Formula  Space group  Case  Functional  Remark  Result  experimental value
CuCdB₄H₁₆  #35  -  DFT-PBEsol  -  volume 8 Å³ per atom  -
zinc-blende BP  F-43m  -  rev-vdW-DF2  -  bulk modulus 163 GPa  bulk modulus 173 GPa
Hf3Ti2MoN6  Pm  -  revTPSS  -  density of states within about 0.4 eV of the Fermi level 0.370 states/eV per atom  -
HfWO5  I4mm  at 6 GPa  DFT-PBE  -  lattice constant a 5.308 Å; lattice constant c 9.320 Å; density 5.594 g/cm³; mean distance to the nearest neighbour 1.857 Å; shortest distance from O to its first shell of neighbours 1.802 Å; longest distance from O to its first shell of neighbours 2.002 Å  -
ordered TaGe₀.₅Si₁.₅  #38  -  DFT-PBE  -  formation energy -0.3 eV per atom  -
YNbO₄ (yttrium niobium oxide)  #115  -  r2SCAN+D3(BJ)-ATM  doubtful  hole mass (harmonic mean over directions) 1.401 m_e  -
Mn4Hg3Pd  Im-3m  -  DFT (LDA)  -  net magnetic moment 0.0 μB per atom  -
Sn2GeSiO8  C2/m  -  GW (G0W0@PBE)  -  computed smallest direct gap 3.640 eV  -
ReSSe  #187  -  PBE+D3(BJ)  -  density of states within about 0.2 eV of the Fermi level 0.854 states/eV per atom; shear modulus (Hill average) 31.44 GPa; Young's modulus (Hill average) 74.64 GPa; elastic constant C11 90.92 GPa; elastic constant C12 -2.98 GPa; elastic constant C13 27.59 GPa  -
tetragonal TiBaO₃  #99  +1.5% biaxial strain in the (100) plane  rigid-ion Morse (force field)  doubtful  lowest optical phonon at the zone centre (negative if imaginary) 187.2 cm⁻¹  -
Ag₂CaGeO₄  #121  +0.8% uniaxial strain along [100]  DFT (LDA)  doubtful  hole mass (harmonic mean over directions) 2.576 m_e  -
SnSi₂O₆  #21  -  r2SCAN+rVV10  -  computed band gap 4.0 eV  -
As2Se3  -  sheet  DFT-r2SCAN  doubtful: it relaxed to a cell whose proportions differ from the given one's by over 8%  ionization potential 5.7 eV  -
Sc2AgTiN4  P-6m2  -1.5% biaxial strain in the (0001) plane  DFT-PBEsol  -  lattice constant a 3.524 Å; lattice constant c 9.294 Å; density 5.013 g/cm³; mean distance to the nearest neighbour 2.029 Å; shortest distance from Ag to its first shell of neighbours 2.034 Å; longest distance from Ag to its first shell of neighbours 2.034 Å  -
InAlN2  Pna21  -  PET-MAD-S 1.6+D3(BJ) (machine-learned potential)  -  energy relative to the Cm structure -64.66 meV/atom  -
Mg₆S₄TeSe  #143  -2.4% biaxial strain in the (0001) plane  PET-OMat-S (machine-learned potential)  -  volume 25 Å³ per atom  -
intermetallic Mo₂Co₃Ni₃  #99  -  DFT-PBE  -  formation energy 0.0 eV per atom  -
K₂CoPdF₆ (potassium cobalt palladium fluoride)  #123  -  DFT (LDA)  -  largest spin moment on one atom 2.547 μB  -
TaNbAs2  Imm2  +1% biaxial strain in the (001) plane, other dimensions held  DFT-r2SCAN  -  energy relative to the unstrained cell 4.569 meV/atom; mean in-plane stress, positive in tension 4.313 GPa  -
tetragonal ZrO₂  -  at 2 GPa  HSE06@PBE  -  computed band gap 6.1 eV  ZrO2 (tetragonal, P42/nmc) at ambient pressure: band gap 5.8 eV
ordered Si₀.₅Ge₀.₅  #187  -0.8% biaxial strain in the (0001) plane  GW (G0W0@PBE)  -  computed band gap 0.8 eV  Si0.5Ge0.5 (alloy, amorphous): optical gap 1.45 eV (film, hydrogenated a-Si,Ge:H, about 50 at.% Ge, glow discharge, Tauc plot)
SrCdO₂ (strontium cadmium oxide)  #166  -  DFT-PBE  -  bulk modulus 98 GPa  -
NiAs2O6  P-31m  -  DFT (LDA)  -  formation energy -1.3 eV per atom  -
Zr3VC4  Pm-3m  -  DFT-PBEsol  -  Poisson's ratio (Hill average) 0.212; longitudinal speed of sound in a polycrystal 8.531 km/s; transverse speed of sound in a polycrystal 5.156 km/s; elastic Debye temperature 745.5 K  -
ordered WSe₁.₅S₀.₅  #6  -  GFN1-xTB (tight binding)  -  energy relative to the Cm order 2.452 meV/atom  -
Al3PAsSb  Cm  -  DFT-PBE  -  computed band gap 1.0 eV  -
YAl5N6  R32  on the lattice of ScAl5N6  PBE0  -  computed smallest direct gap 4.514 eV  -
rocksalt TaC  -  -0.8% biaxial strain in the (001) plane  DFT-PBE  -  volume 11 Å³ per atom  unstrained TaC (Fm-3m): volume 11.04 Å³/atom (diffraction)
ordered WS₀.₇₅Se₁.₂₅  #156  +1% biaxial strain in the (0001) plane  DFT (LDA)  -  hole mass (harmonic mean over directions) 0.759 m_e  -
ordered In₀.₅Ga₀.₅Te  #23  +1% biaxial strain in the (100) plane  DFT-PBE  -  volume 31 Å³ per atom  -
10H-SiC  #156  +2% uniaxial strain along [0001]  GFN1-xTB (tight binding)  -  volume 11 Å³ per atom  unstrained SiC (P3m1): volume 10.34 Å³/atom (diffraction)
BAs  #194  -  PET-OMat-S (machine-learned potential)  -  volume 13 Å³ per atom  BAs (F-43m): volume 13.63 Å³/atom (diffraction)